Calculated properties

Crystal	Space group	System	Method	Result	experimental value
chalcopyrite AgGaS2	I-42d	B substituting for Ga, 12.5% B	DD-PBE0	calculated maximum gap around the Fermi energy 2.392 eV; calculated gap between the highest occupied and lowest unoccupied levels 2.392 eV	undoped AgGaS2 (chalcopyrite, I-42d): band gap = 2.55 eV
Nb<sub>2</sub>AgF<sub>12</sub>	-	O<sub>F</sub> center (site 3 of 6) in a sheet, sublattice concentration 1/24	HSE06	calculated maximum gap around the Fermi energy 3.189 eV; calculated gap between the highest occupied and lowest unoccupied levels 0.000 eV	-
BeHg<sub>3</sub>Te<sub>4</sub>	I-42m, #121	Au<sub>Hg</sub> center (site 2 of 2), sublattice concentration 1/12	HSE06	calculated maximum gap around the Fermi energy 0.667 eV; calculated gap between the highest occupied and lowest unoccupied levels 0.000 eV	-
beta1-UK$_{2}$F$_{6}$	-	-	PBEsol	calculated maximum gap around the Fermi energy 3.868 eV; calculated gap between the highest occupied and lowest unoccupied levels 0.120 eV	-
Mg<sub>3</sub>V<sub>2</sub>O<sub>8</sub>	Cmce, #64	Ca<sub>Mg</sub> center (site 2 of 2), sublattice concentration 1/6	DD-RSH-CAM	calculated maximum gap around the Fermi energy 6.949 eV; calculated gap between the highest occupied and lowest unoccupied levels 6.949 eV	undoped Mg3V2O8 (Cmce): optical gap = 3.85 eV (fundamental absorption boundary, optical absorption)
ordered Cd<sub>0.4</sub>Zn<sub>0.6</sub>Se	Cm, #8	-	HSEsol	calculated maximum gap around the Fermi energy 1.726 eV; calculated gap between the highest occupied and lowest unoccupied levels 1.726 eV	-
SrCrF<sub>5</sub>	C2/c, #15	Cl<sub>F</sub> center (site 3 of 3), sublattice concentration 1/20	HSE06	calculated maximum gap around the Fermi energy 4.361 eV; calculated gap between the highest occupied and lowest unoccupied levels 4.361 eV; total magnetic moment per cell 12 μB; maximum site-projected spin moment 2.554 μB	-
zircon-type ScVO4	I41/amd	Bi substituting for Sc, 1 in 6	PBE0	calculated maximum gap around the Fermi energy 4.103 eV; calculated gap between the highest occupied and lowest unoccupied levels 4.103 eV	undoped ScVO4 (I41/amd): optical gap = 3.49 eV (77 K, lowest band of the luminescence excitation spectrum)
CN	Pnnm, #58	Ni<sub>N</sub> center, sublattice concentration 1/24	DSH	calculated maximum gap around the Fermi energy 3.229 eV; calculated gap between the highest occupied and lowest unoccupied levels 3.229 eV; total magnetic moment per cell 1 μB; maximum site-projected spin moment 0.311 μB	-
MoOCl<sub>4</sub>	I4, #79	N<sub>O</sub> center, sublattice concentration 1/4	r2SCAN+rVV10	calculated maximum gap around the Fermi energy 1.296 eV	-
ZnSiO<sub>3</sub>	Ibam, #72	-	r2SCANh	calculated maximum gap around the Fermi energy 4.983 eV; calculated gap between the highest occupied and lowest unoccupied levels 4.983 eV	-
HfO<sub>2</sub>	Pca2<sub>1</sub>, #29	In<sub>Hf</sub> center, sublattice concentration 1/8	HSE06	calculated maximum gap around the Fermi energy 5.361 eV; calculated gap between the highest occupied and lowest unoccupied levels 0.000 eV; total magnetic moment per cell 1 μB; maximum site-projected spin moment 0.179 μB	undoped HfO2 (P21/c): band gap = 5.9 eV
wurtz-kesterite Li<sub>2</sub>ZnGeSe<sub>4</sub>	-	Pb<sub>Li</sub> center (site 1 of 2), sublattice concentration 1/8	r2SCAN+rVV10	calculated maximum gap around the Fermi energy 1.436 eV; calculated gap between the highest occupied and lowest unoccupied levels 0.000 eV	undoped Li2ZnGeSe4 (Pc): band gap = 2.5 eV (powder, diffuse reflectance)
Sr<sub>2</sub>MgMoO<sub>6</sub>	P-1, #2	-	DD-RSH-CAM	calculated maximum gap around the Fermi energy 4.772 eV; calculated gap between the highest occupied and lowest unoccupied levels 4.772 eV	optical gap = 2.7 eV (at room temperature, from the onset of optical absorption)
MgZn<sub>5</sub>S<sub>4</sub>Se<sub>2</sub>	Cm, #8	-	r2SCAN+D4	calculated maximum gap around the Fermi energy 2.521 eV; calculated gap between the highest occupied and lowest unoccupied levels 2.521 eV	-
ZrSn<sub>2</sub>S<sub>5</sub>Se	Cm, #8	Te<sub>S</sub> center (site 2 of 5), sublattice concentration 1/15	HSE06+D3(BJ)	calculated maximum gap around the Fermi energy 1.175 eV; calculated gap between the highest occupied and lowest unoccupied levels 1.175 eV	-